At the PBEsol level, hcp In shows a volume of 25.8 Å³ per atom. As measured, In (I4/mmm) has a volume of 26.14 Å³/atom (diffraction). According to r2SCAN, AuRb₂I in R3̄m has a volume of 46.5 Å³ per atom. At the PBEsol level, LaPt3B in Pm-3m shows a volume of 16.7 Å³ per atom. At the PET-OMat-S (machine-learned potential) level, CaBi in P63/mmc (-0.8% biaxial strain in the (0001) plane) shows a volume of 34.9 Å³ per atom.